At the LDA level, Pb4Te3Se (space group No. 221) (+2% uniaxial strain along [110], other dimensions held) shows an energy relative to the unstrained cell of 3.327 meV/atom and a uniaxial stress, positive in tension of 1.712 GPa. At the GW (G0W0@PBE) level, AuKS (space group No. 63) shows a computed smallest direct gap of 3.419 eV. At the LDA level, Zr3Ga2 (space group P4/mbm) (remark: doubtful: it includes the strain energy of another functional's geometry) shows a formation energy of -0.60 eV per atom. At the HSE06@PBE level, a sheet of PbPSe3 (on the lattice of PbPTe3) shows an electron affinity of 4.42 eV. According to PBE, NbSiC2 (space group No. 156) has a density of 4.870 g/cm³, a mean distance to the nearest neighbour of 1.975 Å, a lattice constant a of 3.219 Å, a lattice constant c of 11.02 Å and a mean distance from the Nb site to its 4 nearest neighbours of 2.077 Å. According to PET-OMat-S+D3(BJ) (machine-learned potential), SnVS4 (space group No. 156) has a volume of 19.9 Å³ per atom. According to PET-OMAD-S (machine-learned potential), Al8Cu3Ir (space group No. 21) (+3% biaxial strain in the (010) plane) has a volume of 15.2 Å³ per atom. At the PBE level, NbAlPbLaO6 (space group No. 216) (-4.5% biaxial strain in the (001) plane, other dimensions held) shows a density of states within about 0.2 eV of the Fermi level of 0.467 states/eV per atom, an energy relative to the unstrained cell of 72.33 meV/atom and a mean in-plane stress, positive in tension of -23.78 GPa. According to PBEsol, MoSnTi2S8 (space group No. 12) has a lattice constant a of 11.40 Å, a lattice constant b of 6.747 Å, a lattice constant c of 7.305 Å, a density of 3.955 g/cm³, a mean distance to the nearest neighbour of 2.417 Å and a β of the conventional cell of 122.1 °. According to r2SCAN+D4, AlPO4 (space group I-4) (-2% biaxial strain in the (001) plane) has a mean electronic relative permittivity of 2.127, a long-wavelength refractive index (mean over directions) of 1.458 and a birefringence (extraordinary less ordinary index) of 0.008. Measurements on unstrained AlPO4 (P3221) find an electronic permittivity of 2.35 (along c, optical value quoted from Weber's handbook). Measurements on unstrained AlPO4 (berlinite) find a refractive index of 1.529 (at 589 nm, single tabulated index). According to PBE, TiSnPb2O6 (space group No. 87) has an electron effective mass of 0.37 electron masses. According to r²SCAN, zinc-blende InSb (space group F-43m) (-1.6% uniaxial strain along [111]) (remark: doubtful: the gap is so narrow that the bands may be crossed or inverted) has a computed smallest direct gap of 0.116 eV. Measurements on unstrained InSb (sphalerite, F-43m) find a band gap of 0.17 eV (300 K, direct).